HSE06+D3(BJ) run on Sb₃AsS₆ [Pmc2₁], isolated sheet, 1-layer finished: computed smallest direct gap = 1.692 eV
GGA-PBEsol run on (100) NaBGeO₄ surface [I-4], film thickness 9.6 Å finished: computed smallest direct gap = 2.051 eV
HSE run on (001) Cs₂PbBrI₃ surface [Immm], film thickness 9.5 Å finished: computed smallest direct gap = 2.451 eV
r²SCAN run on (010) In₃GaPSb₃ surface [Cm], film thickness 4.4 Å finished: computed smallest direct gap = 1.778 eV
HSE run on (100) InAl₄P₂As₃ surface [Imm2], film thickness 4.0 Å finished: computed smallest direct gap = 2.413 eV
r²SCAN+rVV10 run on KScSe2 [R-3m], (11-20) surface, 7.9 Å film finished: computed smallest direct gap = 2.130 eV
HSE12s run on ScAgSe₂ [P2₁2₁2₁] finished: computed smallest direct gap = 1.837 eV
HSEsol+SOC run on (110) GeSi₃ surface [I-42d], 7.8 Å layer with hydrogen surface passivation finished: computed smallest direct gap = 1.781 eV
evGW0@r²SCAN run on Li₂O [P4₂/mnm] finished: computed smallest direct gap = 6.109 eV
r²SCAN run on SrScCuTe3 [P21/m] finished: computed smallest direct gap = 0.398 eV
HSE run on (010) Hg₂ZnSeTe₂ surface [Cm], film thickness 6.6 Å finished: computed smallest direct gap = 1.792 eV
HSE run on (100) InAl₄As₃Sb₂ surface [C2], film thickness 18.8 Å finished: computed smallest direct gap = 1.192 eV
HSE12 run on InGaTe [P3m1], (11-20) surface, 4.2 Å film finished: computed smallest direct gap = 1.211 eV
HSEsol run on InGaSe₃ [Cmc2₁], isolated sheet, 2 ML finished: computed smallest direct gap = 1.968 eV, hole mass (harmonic mean over directions) = 0.564 m_e
HISS+SOC run on K₂NaNbSe₄, (100) thin film, approximately 12 Å thick, indexed in the unit cell of the ordered structure finished: computed smallest direct gap = 2.740 eV
HSE06+D3 run on NiO₂ [P6₃mc] finished: computed smallest direct gap = 2.821 eV
GGA-PBEsol run on Pb₂SeTe [Pmn2₁] finished: computed smallest direct gap = 0.315 eV [measured: PbSe0.5Te0.5 (alloy, Fm-3m): band gap 0.3 eV (300 K, optical gap)]
r²SCAN run on (101) Rb₂TeCl₂Br₄ surface [I4/m], film thickness 18.3 Å finished: computed smallest direct gap = 2.494 eV
BEEF-vdW run on (11-20) InBSb₂ surface [P3m1], film thickness 8.1 Å finished: computed smallest direct gap = 0.409 eV
HISS+SOC run on Sr₂NF, (001) thin film, thickness of about 13 Å, with substitution of the outermost F by Cl finished: computed smallest direct gap = 2.593 eV
HSE run on (010) Tl₂HgSe₂ surface [Pbam], film thickness 17.1 Å finished: computed smallest direct gap = 1.785 eV
GW (G0W0@r²SCAN) run on (001) scheelite LiYF₄ surface, film thickness 8.0 Å (remark: doubtful) finished: computed smallest direct gap = 11.33 eV [measured: bulk LiYF4 (I41/a): band gap 10.48 eV]
r²SCAN+D3(BJ) run on TaSe₂H [R3m], isolated sheet, 2 ML finished: computed smallest direct gap = 2.446 eV
HSE12 run on Ca₄PbTe₅ [I4/mmm] finished: computed smallest direct gap = 1.866 eV